Simulation summary

monoclinic NbTe2 in C2/m | r2SCAN+D4 | formation energy -0.55 eV per atom
BaCaF7Ga in P2_1/c, No. 14 | r2SCAN | bulk modulus 59 GPa
Ag2AuS4Sb in I-42m, No. 121 | HSE06 | formation energy -0.10 eV per atom
Hf6ON2 in P-31m, (10-10) surface | r2SCAN+rVV10 | specific surface energy 2.32 J m⁻²
Mg3(BO3)2 in Pnnm, (011) surface | r2SCAN | specific surface energy 0.92 J m⁻²
CsTbS2 in P63/mmc | DD-r2SCANH (remark: 4f levels left out) | theoretical E_g 3.76 eV
Cd7Hg16Mg8S32Sn in I-42m, No. 121 | HSEsol | volume per atom 24.4 Å3/atom
Sr3Ga3TaSi2O14 in P321 | r2SCAN | magnetic moment per atom 0.00 μB/atom
Co3Fe2Th (130) in Cmmm, No. 65 | r2SCAN | specific surface energy 1.86 J m⁻²
Ce2Ga10Ni (107) in I4/mmm, No. 139 | r2SCAN | WF 4.30 eV
La3GaSe6 in Cmc21, (110) surface | r2SCAN | specific surface energy 0.48 J m⁻²
AsCs2LiO4 in Cmc2_1, No. 36 | r2SCAN | ρ_calc 4.55 g cm⁻³ | decomposition energy (negative if stable) -10 meV per atom | cohesive energy (E_coh) 4.09 eV per atom
AgCu4Zr (331) in F-43m, No. 216 | r2SCAN+rVV10 | specific surface energy 2.20 J m⁻²
O8SnTi3 in Immm, No. 71 | an optimally tuned hybrid (PBE-based, with a spin-orbit correction) | theoretical energy difference ΔE_g between the smallest direct and fundamental band gaps using the optimally tuned (OT) hybrid 0.00 eV
In2MoO6 in P42/mnm | HSE06 | minimum direct CB1–CB2 splitting near the CBM (HSE06, up to 5 eV) 1.26 eV
AcI3 in P63/mmc | r2SCAN+rVV10 | volume per atom 53.0 Å3/atom
BiSc6Se3 in P2_1/m, No. 11 | r2SCAN | shear modulus 32 GPa | E 83 GPa
FeB-type zirconium monogermanide | r2SCAN | magnetic moment per atom 0.00 μB/atom
CrO(PO4) in P4/n | r2SCAN+U+rVV10 | bulk modulus 55 GPa
Ca6O8Th (211) in Fm-3m, No. 225 | r2SCAN | specific surface energy 0.99 J m⁻²
CoFe4 (210) in I4/m, No. 87 | r2SCAN | specific surface energy 2.67 J m⁻²
LaLuO3 in Pnma | a calculation of Ce³⁺'s light (r2SCAN+U ΔSCF and a learned potential's force constants) | spectral width of each of the two Ce³⁺ luminescence bands at T = 300 K 304 meV
Ga5ReRu6 (010) in Cmmm, No. 65 | the study of adsorption in BEEF-vdW (on RPBE's structures) | BEEF-vdW error estimate for E_ads(H) 0.11 eV | BEEF-vdW error estimate for E_ads(S) 0.17 eV | spread of the difference between the H* and S* binding energies across the BEEF-vdW ensemble 0.18 eV
MgZn7O8 in P3m1 | the study of doping limits (r2SCAN, against HSE06's band edges) | n-type doping limit below the CBM -1.60 eV | p-type Fermi-level pinning energy above the valence-band maximum 0.18 eV
Ca23MgSn4O32 in Cmmm | r2SCANh | ρ_calc 3.78 g cm⁻³ | decomposition energy (negative if stable) 26 meV per atom
tantalum arsenide (TaAs) in I4_1md, No. 109, (112) slab | r2SCAN | specific surface energy 2.01 J m⁻²
β-arsenic tritelluride, Cu in an interstitial position | a hydrogen-like model (on r2SCAN+rVV10's band mass) (remark: a hydrogen-like estimate) | donor ionization energy ΔE_D from the conduction band edge 0.00 eV | deepest defect transition level, from the nearer of the VBM and CBM 0.00 eV
CaCuIn4 in Cmcm, No. 63 | r2SCAN | ρ_calc 6.74 g cm⁻³ | decomposition energy (negative if stable) 17 meV per atom | cohesive energy (E_coh) 2.91 eV per atom | DOS at E_F 0.28 per eV per atom
Ti3CSb in Cmcm | r2SCAN | magnetic moment per atom 0.00 μB/atom
PdPt31S32 in Immm, (103) surface | r2SCAN (remark: may be polar) | specific surface energy 1.09 J m⁻²
AlNaO6Si2 jadeite | r2SCAN+rVV10 | volume per atom 9.9 Å3/atom; vs lab value: volume 10.03 Å³/atom (diffraction)
DyNi5P2 (103) in Immm, No. 71 | r2SCAN | E_ads(O) from r2SCAN -0.77 eV | E_ads(N) from r2SCAN -0.11 eV | nitrogen adsorption energy minus oxygen adsorption energy with the r2SCAN meta-GGA functional 0.664 eV